Within optPBE-vdW, tetragonal CoPt$_{4}$Ni$_{3}$ in I4/mmm, no. 139 (at 4.5 GPa) is found to have an average DOS within approximately ±0.2 eV of the Fermi level of 1.407 states/eV per atom, a DOS spin polarization near E$_{F}$ of -52.94 % and a maximum local spin moment of 1.828 Bohr magnetons.

Within GGA-PBEsol, monoclinic In$_{3}$AlP$_{2}$Sb$_{2}$ in C2, no. 5 is found to have a configurational energy (Cmm2 ordering taken as zero) of 5.988 meV atom⁻¹.

monoclinic C$_{6}$H$_{14}$N$_{8}$NiO$_{2}$ in P2$_{1}$/c, no. 14 (at 2 GPa) was studied in rev-vdW-DF2 (remark: doubtful), where its m$_{h}$* (harmonic average over directions) equals 6.654 m₀.

Within PET-MAD-S 1.6+D3(BJ) (machine-learned potential), triclinic C$_{6}$H$_{10}$Br$_{2}$HgN$_{2}$S$_{4}$ in P$\bar{1}$, no. 2 (at 3 GPa) is found to have a volume per atom of 11.9 Å^3/atom. Measurements on C6H10Br2HgN2S4 (P-1) at ambient pressure find a volume of 14.02 Å³/atom (293 K, diffraction).

Within optB86b-vdW, Ca2Ag2MnNi7 in Pm (remark: doubtful: it includes the strain energy of another functional's geometry) is found to have a formation enthalpy of -0.07 eV/atom.

rhombohedral Sn$_{3}$Si$_{2}$ in R$\bar{3}$m, no. 166 (biaxial ε$_{∥}$ = -1%, (0001) plane) was studied in r²SCAN, where its unit-cell edge length a equals 4.284 Å, its lattice parameter c equals 53.36 Å, its volumetric mass density equals 4.843 g/cc, its mean nearest-neighbour (NN) spacing equals 2.551 Å, its smallest first-neighbour distance of silicon equals 2.348 Å and its largest Si–ligand distance in the first coordination shell equals 2.617 Å.

Mo2N in I41/amd was studied in SCAN, where its volume per atom equals 11.9 Å^3/atom. In the lab, it shows a volume of 11.76 Å³/atom (diffraction).

Within GFN1-xTB (tight binding), Nb10Mo in C2/m (at 6 GPa) is found to have a volume per atom of 17.9 Å^3/atom.